Simulation summary

When ordered Sn0.5Si0.5O2 (F222, no. 22) is calculated with r2SCAN, the calculated minimum direct band gap is 3.085 eV. We ran GLLB-SC on Cd2ZnS2Se (P3m1, no. 156) (under biaxial strain of +0.75% in the (0001) plane) and found that its calculated minimum direct band gap is 1.687 eV. When alpha-Zn3P2 (P42/nmc) is calculated with PBE, the calculated minimum direct band gap is 0.301 eV. In the lab, it shows a band gap of 1.5 eV (300 K, direct). We ran AM05 on ordered Hf0.25Zr0.75O2 (Pmm2, no. 25) (under biaxial strain of +1.5% in the (010) plane, other dimensions fixed) and found that its calculated minimum direct band gap is 4.031 eV. When rhombohedral BiAlO3 (R3c, no. 161) (R3c before relaxation) is calculated with HSE06@PBE, the calculated minimum direct band gap is 4.048 eV. When lanthanum tantalate (P2/c, no. 13) is calculated with r2SCAN, the calculated minimum direct band gap is 4.658 eV. We ran PBE on GeSi5 (P3m1) and found that its calculated minimum direct band gap is 1.392 eV. We ran r2SCAN+D4 on wurtzite gallium phosphide (P63mc, no. 186) and found that its calculated minimum direct band gap is 1.764 eV. In experiments on GaP (P63mc), the band gap is 2.19 eV (nanostructure, film, 10 K, photoluminescence excitation). When Ag3AuI4 (P3m1, no. 156) (under biaxial strain of -1.5% in the (0001) plane, other dimensions fixed) is calculated with PBE0@PBE, the calculated minimum direct band gap is 2.506 eV. We ran GLLB-SC on Ge3SiO8 (C2) and found that its calculated minimum direct band gap is 6.901 eV. We ran PBE0@PBE on ordered Mg0.5Zn0.5O (R-3m, no. 166) and found that its calculated minimum direct band gap is 5.568 eV. Experimentally, Mg0.5Zn0.5O (alloy, P63mc) has a band gap of 4.5 eV (film). We ran PBE on ordered Hf0.75Zr0.25O2 (I-42m, no. 121) (under biaxial strain of +3% in the (100) plane, other dimensions fixed) and found that its calculated minimum direct band gap is 4.378 eV. We ran HSE06@PBE on MgCd2ZnO4 (Pm) (-1.6% biaxial strain in the (100) plane) and found that its calculated minimum direct band gap is 1.964 eV. We ran HSE06 on CaHg2ZrS4 (Pc, no. 7) and found that its calculated minimum direct band gap is 1.712 eV. When AlBN2 (P-3m1) is calculated with PBEsol+D3(BJ), the calculated minimum direct band gap is 2.140 eV. When ordered BiSbS1.5Se1.5 (R3m, no. 160) is calculated with revPBE, the calculated minimum direct band gap is 0.350 eV. When La4CuInO8 (C2/m) is calculated with r2SCANh, the calculated minimum direct band gap is 1.239 eV. When wurtzite GaN (P63mc) (at 3 GPa) is calculated with GLLB-SC, the calculated minimum direct band gap is 3.062 eV. When GaN (P63mc) at ambient pressure is measured, the band gap is 3.3 eV (0 K, direct). When PbZnSTe (R3m, no. 160) (at the lattice parameters of HgZnSTe) is calculated with PBEsol, the calculated minimum direct band gap is 0.910 eV. We ran LAK on Y2Sc2GaN5 (R3m, no. 160) (at the lattice parameters of Y2Sc2InN5) and found that its calculated minimum direct band gap is 1.817 eV. When alpha-silicon nitride (ε_[11-20] = +1.6%, uniaxial) is calculated with PBE, the calculated minimum direct band gap is 4.538 eV. Experimentally, unstrained Si3N4 (P31c) has an optical gap of 5.6 eV (powder, diffuse reflectance edge). We ran PBEsol0 on HfSeS (P-3m1, no. 164) (under biaxial strain of +3% in the (0001) plane, other dimensions fixed) and found that its calculated minimum direct band gap is 2.559 eV. When Ruddlesden-Popper strontium orthotitanate (I4/mmm, no. 139) is calculated with GW (G0W0 from PBE), the calculated minimum direct band gap is 4.015 eV. We ran HSE06@PBE on In2AlPAs2 (Cm) (at 8 GPa) and found that its calculated minimum direct band gap is 1.828 eV. We ran r2SCAN on Sc3BN4 (Pm, no. 6) (pressurized to 3 GPa) and found that its calculated minimum direct band gap is 1.246 eV. When Mg2CdPAs (P3m1) (+2.4% biaxial strain in the (0001) plane) is calculated with PBEsol, the calculated minimum direct band gap is 0.371 eV. We ran rev-vdW-DF2 on SnZnSe2 (R3m, no. 160) and found that its calculated minimum direct band gap is 0.818 eV. We ran PBEsol on WO3 (P21/c) (remark: doubtful) and found that its calculated minimum direct band gap is 1.686 eV. In experiments on WO3 (monoclinic, P21/c), the band gap is 2.8 eV. When ScB7N8 (Cm) (+3% uniaxial strain along [010], other dimensions held) is calculated with LDA, the calculated minimum direct band gap is 1.534 eV. When cubic tin dioxide (Pa-3, no. 205) is calculated with r2SCAN, the calculated minimum direct band gap is 1.327 eV. Experiment gives SnO2 (P42/mnm) an optical gap of 3.63 eV (powder, diffuse reflectance). We ran GW (G0W0 from PBE) on BiSbS2I2 (Pmn21, no. 31) (uniaxially strained by +1.5% along [100], zero transverse strain) and found that its calculated minimum direct band gap is 2.289 eV. We ran vdW-DF-cx on ordered Mg0.5Cd0.5Se (R3m, no. 160) and found that its calculated minimum direct band gap is 1.282 eV.